KTi(SO4)2·H2O (space group P2_1/m) by r²SCAN+U -> cell volume per atom 12 Å^3/atom; vs lab value: volume = 11.88 Å³/atom (150 K, diffraction)
scheelite-type calcium selenate by HSE06 -> cell volume per atom 13 Å^3/atom
Cu10Gd2P7 (space group R-3m) by r2SCAN (remark: the magnetic order is undecided) -> largest site-resolved magnetic moment 7.03 Bohr magnetons, magnetisation μ0M 0.00 T, abs((N_↑ − N_↓)/(N_↑ + N_↓)) at EF 0.0 %, ferromagnetic stabilization energy relative to the lowest competing magnetic order -1 meV per magnetic atom
Li2MnO2 (space group P-3m1) by r2SCAN -> magnetic moment per atom 0.0 μ_B/atom
rocksalt cobalt monoxide, element: Co by PBEsol+U+V -> average Hubbard interaction ⟨U⟩ by the linear-response (LR) method 7.05 eV, average metal–ligand intersite Hubbard V from linear response 0.64 eV, d-orbital contribution to the valence band maximum from PBEsol+U+V 25 %
P3Ti5 (space group P6_3/mcm) by r2SCAN -> cell volume per atom 14 Å^3/atom
MoPZr (space group P-62m) by r2SCAN -> cell volume per atom 16 Å^3/atom
BaFeNO (space group Cmce) by r2SCAN -> cell volume per atom 16 Å^3/atom